Computed values

demicheleite-(Cl) (BiSCl), scheme: MBD-FI, parts: chains / PBE+MBD-FI / equilibrium volume V0 calculated with PBE+MBD-FI: 26.94 Å³ per atom / binding energy of chains in PBE+MBD-FI: 227 meV/Å [expt.: volume = 25.33 Å³/atom (diffraction)]